Simulation summary

## orthorhombic MnFeGe (Pmmn), +2.4% equibiaxial strain in (001)
GGA-PBEsol results
unit-cell edge length a: 3.204 Å
b-axis length: 3.845 Å
cell length c: 6.332 Å
mass per unit volume: 7.808 g/cm^3
⟨d_NN⟩: 2.410 Å
minimum first-shell coordination distance d_min of Fe: 2.407 Å

## hexagonal ScTiPd (P-62m)
BEEF-vdW results
mean density of states in a window of roughly ±0.2 eV centred on E_F: 1.003 states/eV per atom

## TiPbC2 (P3m1)
DFT-LDA results
mean density of states in a window of roughly ±0.4 eV centred on E_F: 0.276 states/eV per atom

## hexagonal V4C2AsSe (P-6m2)
MACE-MPA-0 (machine-learned potential) results
remark: without LO-TO splitting
ω_max(Γ): 457 cm⁻¹

## Zr8Co2N (C2/m), -2.4% uniaxial strain along [010]
PBEsol+DMFT results
maximum long-time d-shell magnetic moment in the paramagnetic phase: 0.116 Bohr magnetons
largest instantaneous d-shell moment m_inst: 1.439 Bohr magnetons
quasi-particle mass in units of the bare band mass: 1.058

## tetragonal Ta2Ir2Al (P4/mbm), with the lattice vectors of Ta2Co2Al
DFT-LDA results
mean density of states in a window of roughly ±0.2 eV centred on E_F: 0.483 states/eV per atom

## rhombohedral AlGa4NP4 (R3m), biaxially strained by -4.5% in the (0001) plane, cell otherwise fixed
GFN1-xTB (tight binding) results
energy difference ΔE with respect to the unstrained lattice: 51.75 meV/atom
average in-plane normal stress (+ tensile, − compressive): -9.993 GPa

## orthorhombic FeB (Pnma), 90° spiral spin structure
GGA-PBEsol results
magnetization M: 0.00 μB/atom
lab value: FeB (Pnma): net moment 0.55 μB/atom (from magnetic isotherms, on a polycrystal)

## hexagonal Y2TiCu6 (P6/mmm)
PBEsol+DMFT results
computed band-gap energy: 0.00 eV

## PbSn2CdS4 (P2/m)
PET-OMAD-S (machine-learned potential) results
cell volume per atom: 23.2 Å3/atom

## tetragonal Li2WS4 (I-42m)
HSE06 hybrid DFT results
computed lowest direct band-gap energy E_dir: 2.982 eV

## KScSSe (R3m)
MS2 results
enthalpy of formation: -1.86 eV/atom